Calculated properties

Within DFT (r2SCAN), CaNi3ZnAl (P2/m) is found to have a B_0 of 113 GPa. TlCrP2O7 (P21/c) was studied in r²SCAN+U, where its volume equals 13.3 Å^3/atom. In the lab, it shows a volume of 13.25 Å³/atom (diffraction).